DFT results

1. C6H4BrNO (P2_1/c): r2SCAN+D3(BJ)-ATM volume 12 Å³ per atom; vs measured: volume = 12.52 Å³/atom (290 K, diffraction)
2. Rh5Cu4 (I4/mmm): r²SCAN volume 13 Å³ per atom
3. Sr6AsP2At3 (C2/m): r²SCAN volume 37 Å³ per atom
4. Ruddlesden-Popper Ba2SnO4 (I4/mmm), -1% uniaxial strain along [110]: GGA-PBEsol volume 16 Å³ per atom; vs measured: unstrained Ba2SnO4 (I4/mmm): volume = 16.17 Å³/atom (diffraction)
5. Ti3TaNb2GeSi2 (Amm2): PET-OMAD-S (machine-learned potential) volume 16 Å³ per atom
6. Nb3GeO6 (P6_322), -0.8% (0001) biaxial strain: r²SCAN volume 13 Å³ per atom
7. Hg2Zn3S2Te3 (R3m), -3% uniaxial strain along [1-100]: r²SCAN volume 27 Å³ per atom
8. Mg2Hg2S3Se (C2/m): SevenNet-0 (machine-learned potential) volume 21 Å³ per atom
9. Ag2CuAu9 (C2/m): r²SCAN volume 17 Å³ per atom
10. Sn2Ta2O7 (C2/m), +3% (001) biaxial strain: GGA-PBEsol volume 14 Å³ per atom; vs measured: unstrained Sn2Ta2O7 (Fd-3m): volume = 13.04 Å³/atom (diffraction)
11. TcF6 (R-3), at 4 GPa: r2SCAN+D3(BJ) (remark: doubtful) volume 12 Å³ per atom
12. Rh (Fm-3m): TM volume 14 Å³ per atom; vs measured: volume = 13.75 Å³/atom (diffraction)